First-principles data

SiTe2 [No. 72], -0.75% biaxial strain in the (001) plane by vdW-DF-cx → average volume per atom 32 Å^3/atom
AlB2P3 [P3m1], -1.5% uniaxial strain along [0001] by PBEsol+D3(BJ) → average volume per atom 14 Å^3/atom
Ba3As2P4N8O6 [No. 2], -2.4% uniaxial strain along [001] by r2SCANh → average volume per atom 13 Å^3/atom
Nb-Ir-Pb compound NbIrPb [No. 216] by rSCAN → average volume per atom 21 Å^3/atom
Zr4AsP3Te2Se2 [No. 1] by MACE-MPA-0 (machine-learned potential) → average volume per atom 21 Å^3/atom
SiS2 [No. 154], at 1.5 GPa by PET-OMAD-S (machine-learned potential) → average volume per atom 20 Å^3/atom [lab value: SiS2 (I-42d) at ambient pressure: volume 21.34 Å³/atom (diffraction)]
HfMoN2 [P312] by HSE06 → average volume per atom 11 Å^3/atom
nickel zinc silicide Ni3ZnSi2 [No. 191] by AM05 → average volume per atom 13 Å^3/atom
Mo-Rh compound Mo3Rh [No. 225] by r²SCAN → average volume per atom 15 Å^3/atom
K2Ca2BiAs [P4mm], +1.5% biaxial strain in the (001) plane by PBEsol → average volume per atom 37 Å^3/atom
β-Li3N by HSE06 → average volume per atom 8 Å^3/atom [lab value: Li3N (P6/mmm): volume 11.36 Å³/atom (diffraction)]
Y2In2BN5 [R-3m] by r2SCAN+rVV10 → average volume per atom 12 Å^3/atom
rubidium sodium tantalum selenide RbNa2TaSe4 [No. 121] by r2SCAN+D3(BJ) → average volume per atom 31 Å^3/atom
Co-Ga-Al compound CoGa2Al6 [No. 189] by LDA → average volume per atom 15 Å^3/atom
Ga3Al2N3Sb2 [R3m] by HSE06 → average volume per atom 17 Å^3/atom
Mn-Co-In compound Mn2CoIn [No. 216], -1.5% biaxial strain in the (111) plane by optPBE-vdW (remark: not the ground state) → average volume per atom 14 Å^3/atom